First-principles data

## HfPt2 intermetallic (P63/mmc)
PBE results
volume per atom: 17.4 Å3/atom

## strontium iron hydride (SrFeH8) (Ccce)
r²SCAN results
net magnetic moment μ: 0.00 Bohr magnetons per atom

## sodium uranium chloride (Na3UCl7) (P63mc)
r2SCAN+rVV10 results
volume per atom: 24.7 Å3/atom

## Ba3Ge7S17 (P1), compare: mixture
PBEsol against the same mixture results
formation energy with respect to competing phases (PBEsol): 34 meV atom⁻¹

## holmium silver selenide (HoAgSe2) (P212121), U: 5, valence: 3
r2SCAN+U, with Ho³⁺ and U = 5 eV results
position of the highest occupied 4f level (r2SCAN+U): -5.9 eV
lowest-lying empty 4f level position calculated with r2SCAN + Hubbard U: 2.2 eV

## thallium copper molybdenum fluoride (Tl2CuMoF6) (Fm-3m)
HSE06 results
calculated VBM–CBM gap: 2.47 eV

## vanadium manganese beryllium germanide (V3Mn3BeGe2) (P-62m)
r²SCAN results
G-modulus: 86 GPa
Young's modulus: 203 GPa

## Cs2LiBi intermetallic (Cmcm)
HSE06 results
calculated smallest direct gap: 1.13 eV

## barium manganese oxide (BaMnO2) (P3121)
HSE06 results
calculated smallest direct gap: 2.57 eV

## Si4As2Te3 (P-3)
r2SCAN+rVV10 results
G-modulus: 12 GPa
Young's modulus: 29 GPa

## Re3SbS3 (R-3)
r²SCAN results
density: 9.45 g/cm³
E_hull (compound itself excluded from the hull): 68 meV atom⁻¹
cohesive energy E_c: 5.23 eV atom⁻¹

## potassium sodium vanadium oxide (KNa2VO4) (Cmcm)
r²SCAN results
formation energy per atom: -2.35 eV atom⁻¹

## ZrCo2Al5 intermetallic (I4/mmm)
r²SCAN results
G-modulus: 99.6 GPa
Young's modulus: 239 GPa

## NaScIn2F6 (Fm-3m)
PBE results
G-modulus: 8.7 GPa
Young's modulus: 24 GPa

## potassium manganese iron sulfide (KMn2FeS4) (C2/m)
r²SCAN results
volume per atom: 23.0 Å3/atom

## CaZn intermetallic (Fd-3m)
r²SCAN results
net magnetic moment μ: 0.00 Bohr magnetons per atom

## potassium copper vanadium sulfide (KCu2VS4) (Ama2)
r²SCAN results
volume per atom: 22.1 Å3/atom

## PbMg6O8 (Cmmm)
HSE06 results
calculated VBM–CBM gap: 3.52 eV

## cobalt(IV) fluoride (CoF4) (P21/c)
r2SCAN+U results
remark: the magnetic order is undecided
largest atomic magnetic moment: 2.29 Bohr magnetons
net magnetization: 0.57 T
energy of the lowest non-ferromagnetic order relative to the ferromagnetic state: 0.0 meV per magnetic atom

## LiZrRhPb intermetallic (P4mm)
r²SCAN results
formation energy per atom: -0.45 eV atom⁻¹

## calcium tetrafluoroborate (Ca(BF4)2) (P21)
r²SCAN results
formation energy per atom: -3.44 eV atom⁻¹

## rubidium scandium vanadium fluoride (RbScVF6) (Imma)
r2SCAN+rVV10 results
current spin polarization along the optimal direction: 0.0 %
largest altermagnetic band splitting: 0.00 eV
average altermagnetic (AM) splitting of opposite-spin bands: 0.000 eV
stabilization energy of the best altermagnetic state over the best non-altermagnetic state: -0.3 meV per magnetic atom

## MnH2F4 (Fdd2)
r2SCAN+U results
density: 2.85 g/cm³
E_hull (compound itself excluded from the hull): -12 meV atom⁻¹

## rubidium chromium bromide (Rb2CrBr4) (P4/mmm)
r2SCAN+U results
largest atomic magnetic moment: 3.53 Bohr magnetons
net magnetization: 0.00 T
energy of the lowest non-ferromagnetic order relative to the ferromagnetic state: -9 meV per magnetic atom

## Cs2Mn3Ag14 (R-3m)
r²SCAN results
density: 8.09 g/cm³
E_hull (compound itself excluded from the hull): 136 meV atom⁻¹
cohesive energy E_c: 2.56 eV atom⁻¹
density of states at the Fermi energy: 0.35 per eV per atom

## thallium copper iron selenide (Tl2Cu3FeSe4) (Cmme)
r²SCAN results
largest atomic magnetic moment: 3.26 Bohr magnetons
net magnetization: 0.00 T
magnitude of the spin polarisation P at the Fermi energy: 0.0 %
energy of the lowest non-ferromagnetic order relative to the ferromagnetic state: -107 meV per magnetic atom

## rubidium potassium nickel fluoride (Rb2KNiF6) (I4/mmm)
r2SCAN+U results
density: 3.83 g/cm³
E_hull (compound itself excluded from the hull): -6 meV atom⁻¹

## ZrTi3Ni12 intermetallic (P-3m1)
r²SCAN results
net magnetic moment μ: 0.00 Bohr magnetons per atom

## barium dysprosium cobalt oxide (BaDy2CoO5) (Immm)
PBE results
volume per atom: 13.9 Å3/atom
experimental value: volume = 13.93 Å³/atom (diffraction)

## rock-salt zinc telluride (Fm-3m)
PBE results
density: 6.67 g/cm³
E_hull (compound itself excluded from the hull): 298 meV atom⁻¹
cohesive energy E_c: 1.93 eV atom⁻¹
density of states at the Fermi energy: 0.59 per eV per atom
experimental value: ZnTe (F-43m): density = 5.636 g/cm³ (300 K), cohesive energy = 109 kcal/mol

## NiFeO5P (C2/c)
a study of an altermagnet's splitting in HSE06 (with r2SCAN's k-mesh correction) results
average altermagnetic splitting ⟨ΔE⟩ from HSE06: 0.104 eV

## lanthanum nickel phosphide (LaNi2P2) (P4/nmm)
r²SCAN results
calculated VBM–CBM gap: 0.00 eV
experimental value: LaNi2P2 (I4/mmm): band gap = 0 eV (a metal, no gap)